{"formula": "monoclinic Ca₂FeBiO₆", "sg": "C2/m", "xc": "PET-OMat-S (machine-learned potential)", "remark": "not the ground state", "lowest optical-branch frequency at the BZ center (negative for an imaginary mode) [cm^-1]": -45.47}
{"formula": "orthorhombic U₃O₈", "sg": "Cmmm", "xc": "PBEsol+U", "maximum local spin moment [μ_B]": 1.064}
{"formula": "orthorhombic MoIrSi", "sg": "Pnma", "xc": "DFT-r2SCAN", "density of electronic states g(E) within roughly 0.4 eV on either side of the Fermi level [states/eV per atom]": 0.677}
{"formula": "n-butane (C₄H₁₀)", "case": "external pressure of 1 GPa", "expt.": "C4H10 (P21/c): a = 5.708, b = 5.174, c = 7.87 Å (65 K, neutron powder diffraction, on the paper's own axes)", "xc": "HSE06+D3", "a-axis length [angstrom]": 5.486, "b lattice parameter [angstrom]": 4.976, "unit cell dimension c [angstrom]": 7.466, "crystallographic density Dx [g/cm³]": 0.980, "mean nearest-neighbour distance [angstrom]": 1.092, "shortest H–neighbor distance in the first coordination shell [angstrom]": 1.090}
{"formula": "trigonal CoSb₂O₆", "sg": "P3̄1m", "xc": "DFT-PBEsol", "bulk modulus K [GPa]": 146}
{"formula": "tetragonal La₂GaO₂", "sg": "I4/mmm", "xc": "DFT-HSE06", "density of electronic states g(E) within roughly 0.2 eV on either side of the Fermi level [states/eV per atom]": 0.796}
{"formula": "tetragonal MgAu₂F₁₂", "sg": "P4̄m2", "xc": "N12-SX", "calculated Eg [eV]": 3.8}
{"formula": "triclinic CuSiF₆", "sg": "P1̄", "case": "at the lattice parameters of CuGeF₆", "xc": "DFT-HSE06", "net magnetic moment μ [μB per atom]": 0.1}
{"formula": "hexagonal TiSiC₂", "sg": "P6₃mc", "xc": "DFT-PBEsol", "E_form [eV atom⁻¹]": -0.1}
{"formula": "tetragonal La₂Pt₂In", "sg": "P4/mbm", "xc": "DFT-PBEsol", "crystallographic density Dx [g/cm³]": 10.89, "mean nearest-neighbour distance [angstrom]": 2.945, "a-axis length [angstrom]": 7.845, "unit cell dimension c [angstrom]": 3.880, "mean distance d_avg of the 6 nearest atoms from the La site [angstrom]": 3.031}
{"formula": "cubic PbHfSe₃", "sg": "Pm3̄m", "xc": "r²SCAN50", "cell volume per atom [Å³/atom]": 27}
{"formula": "cubic Cu₂FeAl", "sg": "Fm3̄m", "xc": "DFT-PBEsol", "remark": "not the ground state", "E_form [eV atom⁻¹]": 0.0}